Calculated properties

Crystal & Symmetry & Case & Theory & Atomic volume [A^3/atom] & measured \\
\hline
zirconium tetrachloride & #13 & +2.4% biaxial strain in the (010) plane & PBE+D3(BJ) & 28.4 & unstrained ZrCl4 (P2/c): volume 27.82 Å³/atom (diffraction) \\